Simulation summary

Within DFT (r2SCAN), Na3As-type Na₃P is found to have a density of 1.80 g/cm³, an energy above competing phases of -174 meV/atom and a cohesive energy of 2.12 eV/atom. As measured, Na3P (P63/mmc) has a density of 1.74 g/cm³ (hexagonal, calculated density).
Within hybrid DFT (HSE06), elpasolite Cs2NaYBr6 (space group Fm-3m) is found to have a magnetic moment of 0.00 μB/atom.
monoclinic Mo₅O₁₄Cl₂ (space group Cm, monoclinic) was studied in r2SCAN+rVV10, where its volume equals 14.6 Å³/atom.
Within r2SCAN+U, monoclinic MnF₃ (space group P2₁/c, monoclinic) is found to have a density of 3.58 g/cm³ and an energy above competing phases of -80 meV/atom. When MnF3 (triclinic, distorted rhombohedral, P-1) is measured, the density is 3.66 g/cm³ (powder, X-ray diffraction).
Within HSEsol, GeTe2 (space group Pna21) is found to have a formation energy of 0.00 eV/atom.
Within r2SCAN+rVV10, orthorhombic ScSbSe₃ (space group Pnma, orthorhombic) is found to have a magnetic moment of 0.00 μB/atom.
Within r2SCAN+D4, 2H-MoTe2 (space group P63/mmc) is found to have a volume of 25.9 Å³/atom. Experimentally, it has a volume of 24.96 Å³/atom (diffraction).
Within r2SCAN+rVV10, Co2HfTaTe2 (space group R3m) is found to have a density of 9.33 g/cm³, an energy above competing phases of 245 meV/atom, a cohesive energy of 5.32 eV/atom and a states at Fermi level of 0.56 per eV per atom.
PbSe (space group R3c) was studied in r2SCAN+rVV10, where its volume equals 31.5 Å³/atom. When PbSe (Fm-3m) is measured, the volume is 28.67 Å³/atom (298 K, diffraction).
triclinic YGdI₅Br (space group P1, triclinic) was studied in r2SCAN+rVV10 (remark: the magnetic order is undecided), where its magnetic moment equals 0.88 μB/atom.
monoclinic NiLiF₄ (space group C2/m, monoclinic) was studied in r2SCAN+U, where its density equals 3.89 g/cm³ and its energy above competing phases equals -5 meV/atom.
Within r2SCAN linear response, tetragonal PtCoK₂F₆ (space group P4/m, tetragonal) is found to have a magnon bandwidth by linear response of 243 meV, a Curie-Weiss temperature by linear response of -430 K and a magnon speed by linear response of 41.3 km/s.
tetragonal Pt₂W₃Ta₁₁Se₂ (space group P4mm, tetragonal) was studied in r2SCAN+rVV10, where its formation energy equals -0.34 eV/atom.
Within DFT (r2SCAN), rhombohedral WLu₆O₁₂ (space group R-3, rhombohedral) is found to have a calculated band gap of 3.05 eV.
triclinic FeNa₂TeO₆ (space group P-1, triclinic) was studied in DFT (PBE), where its magnetic moment equals 0.00 μB/atom.
Within the RPA on formation and cohesion (on PBEsol's orbitals), orthorhombic Ni₃B (space group Pnma, orthorhombic) is found to have a formation energy by the RPA of -0.18 eV per atom. Experiment gives it a formation enthalpy of -88.9 kJ/mol (orthorhombic, 298 K).
Within DFT (r2SCAN), rhombohedral TiF3 (space group R-3c) is found to have a density of 3.10 g/cm³, an energy above competing phases of -180 meV/atom and a cohesive energy of 5.48 eV/atom. Experimentally, it has a density of 2.98 g/cm³ (hexagonal, 298 K) and a cohesive energy of 5.36 eV per atom (heats of formation).
Within r2SCAN+U, rhombohedral HfMnO₃ (space group R-3c, rhombohedral) is found to have a magnetic moment of 0.00 μB/atom.
tetragonal Bi₂ErO₄Cl (space group P4/mmm, tetragonal) was studied in r2SCAN+rVV10, where its volume equals 16.2 Å³/atom. Experiment gives it a volume of 16.37 Å³/atom (diffraction).
Within hybrid DFT (HSE06), tetragonal NbBO₄ (space group I4₁/amd, tetragonal) is found to have a calculated least direct gap of 4.27 eV.
Within r2SCAN+rVV10, TlBiSe2 (space group P-3m1) is found to have a formation energy of -0.42 eV/atom.
monoclinic Co₃Li₂O₆ (space group C2/m, monoclinic) was studied in DFT (r2SCAN), where its volume equals 8.7 Å³/atom.
Within r2SCAN+U, monoclinic CrAlHgF₅ (space group C2/c, monoclinic) is found to have a formation energy of -2.90 eV/atom.
Within PBEsol, harmonic, hexagonal AgKSe (space group P6₃/mmc, hexagonal) (element: K) is found to have a lowest optical phonon at Γ (negative if imaginary) by PBEsol of 43 cm⁻¹, a highest phonon at Γ without the LO shift by PBEsol of 160 cm⁻¹, a lowest phonon among the waves that double the cell (negative if imaginary) by PBEsol of 29 cm⁻¹, a most imaginary phonon (negative, or 0 if there is none) by PBEsol of 0 cm⁻¹, a top of the phonon spectrum by PBEsol of 198 cm⁻¹ and a mean phonon frequency by PBEsol of 105 cm⁻¹.